According to r2SCAN, Cs2ScRe(CN)6 in Fm-3m has a theoretical bandgap of 2.15 eV.

At the r2SCAN+U level, Al₂VO₄(AsO₄) in C2 shows a mass per unit volume of 2.61 g/cm3.

In experiments on DyO(OH) (monoclinic, P21/m), the density is 7170 kg/m³, or 7.17 g/cm³. At the r2SCAN level, DyO(OH) in P-42₁m shows a mass per unit volume of 7.77 g/cm3 and an energy above the convex hull of competing phases of -31 meV atom⁻¹.

At the r2SCAN+rVV10 level, Hg₂B₂O₅ in C2/c shows a mean atomic volume of 13.2 Å^3/atom.

As measured, NaFeO2 (Pna21) has a volume of 13.60 Å³/atom (diffraction). According to r2SCAN+U, NaFeO2 in C2221 has a mean atomic volume of 16.1 Å^3/atom.

According to PBE, Ga₂Zr₅N₃ in R-3m has a mean atomic volume of 15.4 Å^3/atom.

According to r2SCAN+rVV10, trirutile Cr₂WO₆ has an elastic shear modulus of 112 GPa and an elastic modulus of 292 GPa.

At the r2SCAN+U level, MnCrO₃(OH) in Pm shows a formation energy from the elements of -1.87 eV atom⁻¹.

According to r2SCAN+rVV10, BiIrSe in R3 has a formation energy from the elements of -0.32 eV atom⁻¹.

At the r2SCAN level, Ac2Pt3Si5 in Ibam shows a mass per unit volume of 10.30 g/cm3, an energy above the convex hull of competing phases of -7 meV atom⁻¹, a cohesive energy of 5.72 eV atom⁻¹ and an electronic DOS g(EF) of 0.29 per eV per atom.

According to PBE, Cu₃Sb₄O₆F₆ in I23 has a maximum magnetic moment on an individual atom of 0.69 μB, a saturation magnetization of 0.12 T, an absolute DOS spin polarization at EF of 27 % and an energy gain of the FM state over the most stable alternative spin configuration of 8 meV per magnetic atom.

According to PBEsol+U+V (U and V by linear response), VCO₃ in R-3c (element: V) has a maximum local magnetic moment (PBEsol+U+V) of 2.31 μB.